Compound & Symmetry & System & expt. & Method & Remark & Result \\
\hline
InGaAl4N6 & P3m1 & at 10 GPa & - & GGA-PBEsol & - & cell parameter a 3.133 Å; c-axis lattice parameter 15.32 Å; mass density 4.800 g/cm³; average nearest-neighbor distance ⟨d_NN⟩ 1.885 Å; shortest bond length from N to its first coordination sphere 1.844 Å; longest N bond length in the first coordination shell 2.037 Å \\
BaYMn2O5 & P4/mmm & uniaxially strained by -2.4% along [001] & - & GGA-PBEsol & not the ground state & cell parameter a 3.875 Å; c-axis lattice parameter 7.206 Å; mass density 6.387 g/cm³; average nearest-neighbor distance ⟨d_NN⟩ 2.091 Å; shortest bond length from Mn to its first coordination sphere 1.946 Å; longest Mn bond length in the first coordination shell 2.006 Å \\
La5LuO9 & R3 & - & - & HSE & - & calculated smallest direct gap 5.519 eV \\
FeCo2NiB4 & Amm2 & - & - & PET-OMat-S (machine-learned potential) & - & lowest zone-centre optic mode frequency (negative when imaginary) 171.0 cm-1 \\
PbSrTi2O6 & P4/mmm & at 20 GPa & Pb0.5Sr0.5TiO3 (alloy): optical gap 3.55 eV (film) & GW (G₀W₀@PBE) & - & calculated electronic band gap 3.08 eV \\
Pb4SnS2Te3 & C2/m & -0.5% biaxial strain in the (001) plane & - & PET-OMat-S (machine-learned potential) & - & elastic strain energy 0.427 meV atom⁻¹; average in-plane stress (tensile positive) -0.418 GPa \\
Pb2HfTiO6 & P4mm & biaxially strained by +1% in the (001) plane & - & SCAN & - & volume per atom 13.4 Å³ per atom \\
Na3SbFe2O6 & C2/m & - & a = 5.373, b = 9.298, c = 5.709 Å (298 K, powder X-ray diffraction, on the paper's own axes) & PBE+U & - & cell parameter a 5.531 Å; cell length b 9.508 Å; c-axis lattice parameter 5.746 Å; ∠(a, c) of the conventional cell 109.3 ° \\
tetragonal PbTiO3 & - & biaxially strained by +1% in the (001) plane & unstrained PbTiO3 (tetragonal perovskite, P4mm): highest zone-centre phonon 626.8 cm⁻¹ (ceramic, 300 K, unpolarised Raman) & r²SCAN & without LO-TO splitting & top zone-centre optical mode 720 cm-1 \\
Li2FeMn3O8 & R-3m & - & - & r²SCAN & - & magnetic moment 1.05 μB per atom \\
half-Heusler IrMnSb & F-43m & +2.4% uniaxial strain along [001] & unstrained IrMnSb (C1_b half-Heusler, F-43m): saturation moment per atom 1.27 μB & GGA-PBEsol & - & magnetic moment 1.01 μB per atom \\
Ba2ZrTiO6 & P4/mmm & - & - & GGA-PBE & - & cell parameter a 4.153 Å; c-axis lattice parameter 8.235 Å; mass density 5.960 g/cm³; average nearest-neighbor distance ⟨d_NN⟩ 2.200 Å; minimum distance from Ti to any other atom 1.962 Å \\
AgCu2Sn & Pm & -0.8% uniaxial strain along [010] & - & PET-MAD-S 1.6 (machine-learned potential) & - & volume per atom 15.7 Å³ per atom \\
Ga4TeSe2S & P3m1 & - & - & PET-OMat-S+D3(BJ) (machine-learned potential) & - & volume per atom 25.1 Å³ per atom \\
ScB7N8 & Imm2 & - & - & optB88-vdW & doubtful: it includes the strain energy of another functional's geometry & enthalpy of formation -0.86 eV per atom \\
Cu2AuSb & F-43m & - & - & MACE-MPA-0 (machine-learned potential) & - & elastic stiffness coefficient c11 74.33 GPa; elastic stiffness coefficient c12 110.2 GPa; elastic stiffness coefficient c44 -22.66 GPa \\